DyFe4Ge2 (P42/mnm): calculated and measured properties

### Lattice constant a
| source | value | notes |
|---|---|---|
| GGA-PBE | 7.223 Å | calculated |
| lab | 7.303 Å | ZrFe4Si2 type |
| lab | 7.303 Å | polycrystal, 295 K, powder X-ray diffraction |

### Lattice constant c
| source | value | notes |
|---|---|---|
| GGA-PBE | 3.801 Å | calculated |
| lab | 3.866 Å | polycrystal, 295 K, powder X-ray diffraction |